DFT results

Q: What does MS2 give for GeBi₂Sb₂S₇ (P3m1, #156)?
A: The calculated direct gap E_g,dir is 0.611 eV.

Q: What does GGA-PBE give for silica (C2/c, #15)?
A: The calculated direct gap E_g,dir is 5.585 eV.
Experiment gives SiO2 (P42/mnm) an optical gap of 8.75 eV (single crystal, 290 K, optical absorption threshold).